Simulation summary

α-ThSi2-type LaSi2 in I41/amd by PBEsol+U -> theoretical energy gap 0.00 eV [measured: band gap 0 eV (a metal, no gap)]
Fe7Si2O12 in C2/c, no. 15 by LAK (remark: doubtful: it includes the strain energy of another functional's geometry) -> formation enthalpy -2.02 eV per atom
Li4SrGe3 in P4/mmm, no. 123 by DFT-HSE06 -> density of states within about 0.2 eV of the Fermi energy 0.372 states/eV per atom
CHN5Te3 in Cc, no. 9 by HSE06+D3(BJ) -> theoretical energy gap 0.00 eV